First-principles data

We ran DFT-LDA on CoFe2O4 (Fd-3m, No. 227) and found that its net magnetic moment μ is 0.71 μB/atom. In experiments on it, the saturation moment per atom is 0.529 μB (inverse spinel, extrapolated to 0 K).

We ran PBE+D3 on ZnO (F-43m) (remark: doubtful: it includes the strain energy of another functional's geometry) and found that its ΔE relative to the WZ phase is 6.58 meV/atom.

When γ-Nb5Si3 (at a pressure of 8 GPa) is calculated with DFT (PBE), the volume is 15.7 Å³ per atom. Measurements on Nb5Si3 (I4/mcm) at ambient pressure find a volume of 15.91 Å³/atom (diffraction).

When ordered Mg0.4Zn0.6O (Imm2, No. 44) (-1.5% [100] uniaxial strain) is calculated with DFT (PBEsol), the a-axis lattice constant is 3.195 Å, the b-axis lattice constant is 16.13 Å, the cell parameter along the c axis is 4.577 Å, the ρ_calc is 4.572 g/cm3, the mean NN distance is 1.967 Å and the shortest center-to-vertex distance in the O coordination polyhedron is 1.960 Å.